Simulation summary

HfSSe, sheet / r2SCAN (remark: doubtful) / ionization energy: 6.0 eV
AlGa2Sb3Se9, sheet / PBEsol / theoretical smallest direct gap: 0.761 eV
As4 I4 S1 Se3 (Pm, #6), same cell size and shape as Sb4SSe3I4 / PBE+D3(BJ) / hole mass (harmonic mean over directions): 1.499 m_e
Cd2 Te3 Zn1 (P3m1, #156) / PBE / volume: 34 Å³/atom
Bi1 Cl9 Cs3 Sb1 (P3m1, #156) / PBE / volume: 36 Å³/atom
Al1 Ce2 Fe1 O6 (P4/mmm, #123) / PET-OMat-S (machine-learned potential) / volume: 11 Å³/atom
O9 Pb2 Sn1 Ti3 (P4/mmm, #123) / PBE / lattice constant a: 3.962 Å / lattice constant c: 11.88 Å / density: 7.307 g/cm³ / mean distance to the nearest neighbour: 2.141 Å / shortest distance from Sn to its first shell of neighbours: 2.784 Å / longest distance from Sn to its first shell of neighbours: 2.801 Å
Ga1 In1 O3 (R32, #155), +2.4% isotropic strain within the (0001) plane / PET-OMat-S (machine-learned potential) / energy relative to the unstrained cell: 13.31 meV/atom / mean in-plane stress, positive in tension: 7.657 GPa
B2 Fe1 Mn1 (P21/m, #11) / MACE-MPA-0 (machine-learned potential) / formation energy: -0.5 eV/atom
C1 N2 V1 W2 (P3m1, #156), same cell size and shape as NbW2CN2 / PBEsol / density of states within about 0.2 eV of the Fermi level: 0.382 states/eV per atom / Drude plasma energy (mean over directions): 4.095 eV / Drude plasma energy (in the basal plane): 4.205 eV / Drude plasma energy (along c): 3.866 eV / resistivity times mean free path, ρλ (mean over directions): 12.42 10⁻¹⁶ Ω m² / resistivity times mean free path, ρλ (in the basal plane): 12.02 10⁻¹⁶ Ω m²
Hf1 O4 Ti1 (Pc, #7), -1% isotropic strain within the (010) plane / PBE / theoretical smallest direct gap: 3.452 eV
Fe3 Mo1 O12 Sr4 (P4/mmm, #123) / MACE-MPA-0 (machine-learned potential) / volume: 13 Å³/atom
Br4 Mg1 Mn1, 2D slab / SevenNet-l3i5 (machine-learned potential) / formation energy: -1.3 eV/atom
TaSbO5 (I4mm) / AM05 (remark: doubtful) / hole mass (harmonic mean over directions): 1.477 m_e
C1 Na2 O3 (C2/m, #12) / PBE / formation energy: -1.8 eV/atom; vs experimental value: formation enthalpy = -1131 kJ/mol (298 K)
C2 Nb1 Si1 (P-4m2, #115) / rVV10 / density of states at the Fermi level: 0.672 states/eV per atom / mean Fermi velocity: 3.375 10⁵ m/s
Al3 As2 P1 (P3m1, #156) / PBE / mean electron effective mass: 0.32 m_e
Ca1 Ga1 N1 (P4/nmm, #129), +1.6% isotropic strain within the (001) plane / LDA / volume: 16 Å³/atom; vs experimental value: unstrained Ca1 Ga1 N1 (P4/nmm): volume = 16.05 Å³/atom (diffraction)
C1 N2 Nb1 V2 (Immm, #71) / PBEsol / volume: 9 Å³/atom
TiGeO4 (Cmmm), at 5 GPa / PBE / volume: 10 Å³/atom
Ag2 Ni3 O8 Sb1 (R-3m, #166) / TPSS / density of states within about 0.4 eV of the Fermi level: 0.390 states/eV per atom / spin polarisation near the Fermi level: 87.52 % / largest spin moment on one atom: 0.890 μB
C5 Ge3 Si8 (Cm, #8) / PET-OMat-S (machine-learned potential) / elastic Debye temperature: 653.3 K
Hf2 Mo1 N3 (Immm, #71), at 12 GPa / SCAN / density of states within about 0.2 eV of the Fermi level: 0.332 states/eV per atom
Co1 Ru4 (R-3m, #166), +2.4% isotropic strain within the (0001) plane / PBEsol / net magnetic moment: 0.3 μB/atom